## hexagonal manganese monoarsenide
r2SCAN results
magnetic moment: 1.83 μB/atom
experiment: saturation moment per atom = 1.725 μB (hexagonal NiAs-type, 4.2 K)

## Sr3Sc2O6 (space group No. 167)
r2SCAN results
magnetic moment: 0.00 μB/atom